- hexagonal Co6VTa in P-6m2: SevenNet-l3i5 (machine-learned potential) cell volume per atom 11.5 Å^3/atom
- TiSi2GeO8 in P-1: DFT (PBEsol) cell volume per atom 8.8 Å^3/atom
- trigonal Zn6S3SeTe2 in P3m1, (0001)-plane biaxial strain: -0.8%: DFT (PBEsol) cell volume per atom 22.3 Å^3/atom
- monoclinic ordered Zr0.25Ti0.75Si0.5Ge0.5 in Pm: r2SCAN meta-GGA cell volume per atom 16.1 Å^3/atom
- tetragonal Hf5SiN8 in I-4: PET-MAD-S 1.6 (machine-learned potential) cell volume per atom 12.8 Å^3/atom
- cubic AlOs2W in Fm-3m: DFT (PBE) cell volume per atom 14.6 Å^3/atom
- ferroelectric lithium tantalate, under uniaxial strain of +0.8% in the [0001] direction: PET-OMat-S (machine-learned potential) cell volume per atom 10.9 Å^3/atom; vs lab value: unstrained LiTaO3 (R3c): volume = 10.57 Å³/atom (293 K, diffraction)
- monoclinic ordered Sn0.25Ge0.25Si0.5O2 in C2, under uniaxial strain of -0.8% in the [100] direction: PBE+D3(BJ) cell volume per atom 13.8 Å^3/atom
- hexagonal ordered Ga0.5Al0.5N in P-6m2: r2SCAN meta-GGA cell volume per atom 10.4 Å^3/atom
- α-titanium in P63/mmc, (0001)-plane biaxial strain: +0.5%: MACE-MPA-0 (machine-learned potential) cell volume per atom 17.4 Å^3/atom; vs lab value: unstrained Ti (P63/mmc): volume = 17.66 Å³/atom (diffraction)
- trigonal GaSb3Se3Te3 in P3m1: PBE+D3(BJ) cell volume per atom 29.0 Å^3/atom
- trigonal antimony trioxide in P-3m1: DFT (PBEsol) cell volume per atom 13.9 Å^3/atom; vs lab value: Sb2O3 (Fd-3m): volume = 17.34 Å³/atom (diffraction)
- hexagonal dinickel germanide in P63/mmc: DFT (PBEsol) cell volume per atom 11.4 Å^3/atom
- rhombohedral ordered Sn0.25Si0.75 in R3m: SevenNet-0 (machine-learned potential) cell volume per atom 23.4 Å^3/atom
- zinc-blende mercury selenide in F-43m: DFT (PBEsol) cell volume per atom 29.0 Å^3/atom; vs lab value: volume = 28.07 Å³/atom (diffraction)
- trigonal MgCd5S5Se in P3m1: DFT (PBEsol) cell volume per atom 25.0 Å^3/atom
- monoclinic ordered Si2.5Ge0.5N4 in Pm, (001)-plane biaxial strain: -1.5%: SevenNet-l3i5+D3(BJ) (machine-learned potential) cell volume per atom 10.5 Å^3/atom
- hexagonal AuMnP in P-62m: DFT (PBEsol) cell volume per atom 15.1 Å^3/atom
- Bi3Se4 in R-3m, +1.6% uniaxial strain along [1-100]: DFT-LDA cell volume per atom 27.4 Å^3/atom; vs lab value: unstrained Bi3Se4 (R-3m): volume = 29.67 Å³/atom (diffraction)
- trigonal ordered ReS1.5Se0.5 in P3m1: DFT-LDA cell volume per atom 16.8 Å^3/atom
- tetragonal MoGeSi in I4mm, (001)-plane biaxial strain: +2%: DFT (PBE) cell volume per atom 14.9 Å^3/atom
- monoclinic Pt2TaTe6 in C2/m: rev-vdW-DF2 cell volume per atom 26.7 Å^3/atom
- rhombohedral SnPb4Se4Te in R3m, (0001)-plane biaxial strain: -1.5%: DFT-LDA cell volume per atom 28.3 Å^3/atom
- trigonal ordered CuIn0.5Al0.5O2 in P-3m1, under uniaxial strain of -1% in the [0001] direction: DFT (PBE) cell volume per atom 12.2 Å^3/atom